{"compound": "HgZn3Te4", "space_group": "P3m1", "system": "Al(Zn) center (site 1 of 3), 16.7% Al", "method": "DFT-PBE", "calculated gap between filled and empty levels [eV]": 0.000}
{"compound": "3R-niobium disulfide", "system": "sheet, 2 layers", "method": "DFT (LDA)", "density of states within about 0.2 eV of the Fermi level [states/eV per atom]": 0.905}
{"compound": "alpha-molybdenum monoboride (110) surface", "system": "6.5 Å film", "method": "PET-MAD-S 1.6 (machine-learned potential)", "surface energy [J/m²]": 2.69}
{"compound": "potassium bismuth sulfide", "space_group": "R-3m", "experimental value": "band gap = 1.55 eV (powder, diffuse reflectance)", "method": "PBE0@PBE", "calculated band gap [eV]": 2.77}
{"compound": "BaNiS2", "space_group": "P4/nmm", "experimental value": "volume = 21.82 Å³/atom (diffraction)", "method": "DFT-PBEsol", "volume [Å³ per atom]": 20.8}
{"compound": "In3As2Sb", "space_group": "P1", "system": "Si(In) center (site 6 of 6), 1 in 12", "method": "DFT-r2SCAN", "remark": "doubtful", "substitution energy [eV]": 1.35}
{"compound": "BaCaZr2O6", "space_group": "Fm-3m", "method": "rigid-ion Morse (force field)", "bulk modulus [GPa]": 183}
{"compound": "WMo (100) surface", "space_group": "Cmmm", "system": "4.8 Å film", "method": "rev-vdW-DF2", "work function [eV]": 4.40}
{"compound": "BaCaSi4", "space_group": "C2221", "method": "BLYP", "density of states within about 0.4 eV of the Fermi level [states/eV per atom]": 0.205}
{"compound": "Ba3CaH8", "space_group": "Pm-3m", "system": "neutral Vac(Ba) center, 48-atom cell", "method": "DFT-PBE", "mean outward shift of the defect site's first shell of neighbours [Å]": 0.390, "largest shift of a host atom [Å]": 0.415}
{"compound": "nickel disilicide", "space_group": "R-3m", "system": "Sb(Si) center, under -2% of biaxial strain in the (111) plane, 25% Sb", "method": "DFT-PBE", "lattice constant a [Å]": 3.772, "lattice constant c [Å]": 11.21, "mean distance from the doped site to its 10 nearest neighbours [Å]": 2.929, "change in volume per atom [%]": 16.83}
{"compound": "Na4AgCl5", "space_group": "C2/m", "method": "DFT-r2SCAN", "lattice constant a [Å]": 6.825, "lattice constant b [Å]": 19.68, "lattice constant c [Å]": 3.953}